crystal; symmetry; system; theory; remark; result; experiment
ordered Sn0.0625Ge0.9375; P3m1, #156; As incorporated on the Ge sublattice (As_Ge) (site 5 of 15), 1 out of 45; r²SCAN+D3(BJ); doubtful: it includes the strain energy of another functional's geometry; substitution energy E_sub 0.6 eV; -
beta-Ga2O3(100) slab; -; slab thickness = 18.2 Å; DFT (LDA); -; electron affinity 5.5 eV; electron affinity 4 eV (single crystal, (100) face, photoemission spectroscopy)
AlGaO3(11-20) slab; R-3, #148; slab thickness = 9.9 Å; DFT-r2SCAN; -; computed band gap 3.0 eV; AlGaO3 (alloy, R-3c): band gap 6.45 eV (film, XPS energy-loss onset)
ordered GaP0.5As0.5(11-20) slab; P3m1, #156; slab thickness = 5.9 Å; SevenNet-l3i5 (machine-learned potential); -; surface energy σ 0.6 J m⁻²; -
hexagonal Si3Ti5; -; Ge incorporated on the Si sublattice (Ge_Si), 16.7% Ge doping; DFT (LDA); -; density of states within about 0.4 eV of the Fermi energy 0.708 states/eV per atom; -
GeO5SrTi; P21/c, #14; Ga incorporated on the Ge sublattice (Ga_Ge), 1 out of 4; DFT-PBEsol; -; maximum local spin moment 0.197 μ_B; -
C; -; atomically thin sheet; DFT (LDA); -; workfunction 4.5 eV; -
MnFeP2S6; C2; sheet, 2 layers; HSEsol; -; maximum local spin moment 4.416 μ_B; -
HfO6Ta2(10-10) slab; P-3m1, #164; slab thickness = 9.4 Å; DFT-PBE; -; workfunction 4.1 eV; -
orthorhombic Sb2Se3; Pnma, #62; atomically thin sheet, 1L; rev-vdW-DF2; -; computed band gap 0.8 eV; bulk Sb2Se3 (orthorhombic, Pnma): band gap 1.2 eV (0 K, approximate)
CdSb(010) slab; Pbca, #61; slab thickness = 8.3 Å; TPSS; doubtful: it includes the strain energy of another functional's geometry; surface energy σ 0.3 J m⁻²; -
wurtzite AlAs; -; -; PET-OMAD-S (machine-learned potential); -; max. Γ phonon freq. (computed cell) 355.1 cm-1; -